Calculations on galena (lead sulfide) (space group Fm$\bar{3}$m) with the RPA on the bulk modulus (on r2SCAN's orbitals) yield a bulk modulus K calculated within the RPA of 64 GPa. As measured, it has a bulk modulus of 51 GPa (alpha, rock salt (B1), angle-dispersive powder XRD in DAC).
With r2SCAN, we obtain for Ti4MoNi3 (space group Cmmm) a largest atom-resolved magnetic moment of 0.46 μB, a magnetization of 0.00 T, a magnitude of the spin polarisation P at the Fermi energy of 0.00 % and an energy change from FM to the most stable non-FM ordering of -11 meV per magnetic atom.
With r2SCAN+rVV10, we obtain for CoSi$_{2}$Bi (space group P$\bar{1}$) a density ρ of 7.25 g cm⁻³, an energy relative to the most stable decomposition products of 45 meV atom⁻¹, a cohesive energy per atom of 4.56 eV/atom and a Fermi-level density of states of 0.25 per eV per atom.
Calculations on CsYMo$_{2}$O$_{8}$ (cesium yttrium molybdenum oxide) (space group P2/c) with r2SCAN+rVV10 yield an incompressibility of 45 GPa.
With HSE06, we obtain for Li$_{3}$CaV$_{3}$O$_{3}$H$_{9}$F$_{23}$ (space group P3) a calculated band gap of 5.77 eV.
Calculations on BeGeN2 (space group Pna21) with r2SCAN yield an enthalpy of formation of -0.76 eV/atom.
With r2SCAN, we obtain for YPdSbO$_{5}$ (space group Pbam) (spin polarization neglected) a density ρ of 6.53 g cm⁻³ and a cohesive energy per atom of 5.08 eV/atom.
With r2SCAN+rVV10, we obtain for cinnabar-type mercury selenide (space group P3$_{2}$21) a calculated band gap of 1.03 eV. Experimentally, HgSe (F-43m) has a band gap of 0.0 eV (zero-gap material).
With r2SCAN+rVV10, we obtain for PdTa$_{2}$O$_{7}$ (palladium tantalum oxide) (space group P2$_{1}$/c) a density ρ of 8.45 g cm⁻³, an energy relative to the most stable decomposition products of 118 meV atom⁻¹ and a cohesive energy per atom of 6.33 eV/atom.
With r2SCAN, we obtain for a (21$\bar{3}$4)-oriented surface of niobium(III) oxide (Nb$_{2}$O$_{3}$) (space group R$\bar{3}$) an E$_{surf}$ of 1.33 J/m2.
Calculations on the Mn-Os-Ir-Pd compound Mn$_{4}$OsIrPd$_{4}$ (space group Amm2) with r2SCAN (remark: the magnetic order is undecided) yield a magnetic moment of 0.07 μB per atom.
Calculations on the Gd-Co-Ga compound GdCo$_{2}$Ga$_{2}$ (space group I4/mmm) with r2SCAN yield a magnetic moment of 0.00 μB per atom.